Simulation summary

Task: estimate the DFT (r2SCAN) result for Sr2BN2Br in R-3m.
Answer: volume 21.7 Å^3/atom

When C2CuF6O6S2 (P-1) is measured, the volume is 13.02 Å³/atom (diffraction).
Task: estimate the r2SCAN+rVV10 result for C₂CuF₆O₆S₂ in P1̄, No. 2.
Answer: volume 12.2 Å^3/atom

Q: What does DFT (r2SCAN) give for KNa2GaO3 in Pnma?
A: The volume is 14.4 Å^3/atom.

Q: What does DFT (r2SCAN) give for AlCo₂Si₂ in P3̄m1, No. 164?
A: The volume is 12.0 Å^3/atom.

In experiments on LaNi2P2 (I4/mmm), the volume is 15.47 Å³/atom (diffraction).
Task: estimate the DFT (r2SCAN) result for LaNi₂P₂ in I4/mmm, No. 139.
Answer: volume 16.0 Å^3/atom

Experimentally, Al2HgSe4 (I-4) has a volume of 24.99 Å³/atom (diffraction).
Q: What does DFT (r2SCAN) give for defect chalcopyrite Al₂HgSe₄?
A: The volume is 26.1 Å^3/atom.

Task: estimate the DFT (r2SCAN) result for layered perovskite K₂La₂O₁₀Ti₃.
Answer: volume 13.2 Å^3/atom

Task: estimate the DFT (r2SCAN) result for CaN in C2/m, No. 12.
Answer: volume 17.5 Å^3/atom

Task: estimate the r2SCAN+rVV10 result for Ba3V2S7 in P63.
Answer: volume 26.4 Å^3/atom

Q: What does DFT (r2SCAN) give for AgCe₃S₇Si in P6₃, No. 173?
A: The volume is 22.6 Å^3/atom.

Q: What does r2SCAN+rVV10 give for In₂SSe₂ in C2/m, No. 12?
A: The volume is 27.1 Å^3/atom.

In experiments on ClCu2H3O3 (P21/m), the volume is 10.92 Å³/atom (diffraction).
Task: estimate the r2SCAN+rVV10 result for ClCu₂H₃O₃ in P2₁/m, No. 11.
Answer: volume 10.7 Å^3/atom

Task: estimate the DFT (r2SCAN) result for F₂La₂OSe in R3̄m, No. 166.
Answer: volume 18.5 Å^3/atom

Task: estimate the DFT (r2SCAN) result for Pb2ZrTiO6 in P4mm.
Answer: volume 13.7 Å^3/atom

Task: estimate the r2SCAN+rVV10 result for PS₂Se₂Y in P1̄, No. 2.
Answer: volume 24.9 Å^3/atom

Q: What does r2SCAN+rVV10 give for BSe in R3̄m, No. 166?
A: The volume is 16.2 Å^3/atom.

Experimentally, RbAgUS3 (Cmcm) has a volume of 25.76 Å³/atom (153 K, diffraction).
Task: estimate the r2SCAN+rVV10 result for RbAgUS3 in Cmcm.
Answer: volume 25.7 Å^3/atom

Task: estimate the DFT (r2SCAN) result for AgHgPS₄ in Pc, No. 7.
Answer: volume 22.3 Å^3/atom

Q: What does r2SCAN+rVV10 give for BiOPSr₄ in I4mm, No. 107?
A: The volume is 29.0 Å^3/atom.

Q: What does DFT (r2SCAN) give for BaLa₂O₄ in Cmcm, No. 63?
A: The volume is 18.4 Å^3/atom.

Measurements on BFe3O5 (Pbam) find a volume of 9.94 Å³/atom (diffraction).
Q: What does r2SCAN+U give for vonsenite (BFe₃O₅)?
A: The volume is 10.0 Å^3/atom.

Q: What does DFT (r2SCAN) give for Ga₃O₇SrY in Cmm2, No. 35?
A: The volume is 13.7 Å^3/atom.

Q: What does DFT (r2SCAN) give for Ba₄O₁₂Ru₃Ti in R3̄m, No. 166?
A: The volume is 13.5 Å^3/atom.

Task: estimate the DFT (r2SCAN) result for InAlN2 in I-42d.
Answer: volume 12.7 Å^3/atom